Au1 Pd1 [R-3m, No. 166], ε_biax = -0.5% in the (10-10) plane / DFT (PBEsol) / lattice constant a: 2.827 Å / lattice constant c: 13.66 Å / density: 16.08 g/cm³ / mean distance to the nearest neighbour: 2.797 Å / shortest distance from Au to its first shell of neighbours: 2.797 Å / longest distance from Au to its first shell of neighbours: 2.827 Å
Fe2 Mn1 [Cmme, No. 67] / DFT (PBEsol) / lattice constant a: 2.770 Å / lattice constant b: 3.921 Å / lattice constant c: 11.87 Å / density: 8.587 g/cm³ / mean distance to the nearest neighbour: 2.389 Å / shortest distance from Fe to its first shell of neighbours: 2.400 Å
ordered InAs0.5Sb0.5 [P3m1, No. 156], under uniaxial strain of -1.5% in the [0001] direction / DFT (PBE) / lattice constant a: 4.526 Å / lattice constant c: 7.312 Å / density: 5.459 g/cm³ / mean distance to the nearest neighbour: 2.715 Å / shortest distance from As to its first shell of neighbours: 2.663 Å / longest distance from As to its first shell of neighbours: 2.729 Å
Co1 Fe6 [C2/m, No. 12], ε_biax = +0.8% in the (001) plane / DFT (PBE) / lattice constant a: 16.46 Å / lattice constant b: 4.052 Å / lattice constant c: 2.453 Å / density: 8.042 g/cm³ / mean distance to the nearest neighbour: 2.453 Å / shortest distance from Fe to its first shell of neighbours: 2.453 Å
ordered Sn0.5GeSi1.5N4 [Pm, No. 6], ε_biax = +1.2% in the (001) plane / DFT (PBEsol) / lattice constant a: 7.987 Å / lattice constant b: 3.084 Å / lattice constant c: 7.955 Å / density: 4.507 g/cm³ / mean distance to the nearest neighbour: 1.787 Å / shortest distance from Si to its first shell of neighbours: 1.742 Å
Zr6FeTe2 [P-62m], +3% uniaxial strain along [1-100] / DFT (PBEsol) / lattice constant a: 7.893 Å / lattice constant c: 3.532 Å / density: 7.634 g/cm³ / mean distance to the nearest neighbour: 2.780 Å / shortest distance from Te to its first shell of neighbours: 2.938 Å / longest distance from Te to its first shell of neighbours: 3.088 Å; vs measured: unstrained Zr6FeTe2 (P-62m): a = 7.752, c = 3.626 Å (single crystal, single-crystal diffraction)
Ba2CoP3 [P21/c] / DFT (PBE) / lattice constant a: 6.493 Å / lattice constant b: 6.929 Å / lattice constant c: 12.95 Å / β of the conventional cell: 90.40 °
BaV6O16 [Amm2] / PBE+U / lattice constant a: 3.651 Å / lattice constant b: 10.05 Å / lattice constant c: 14.92 Å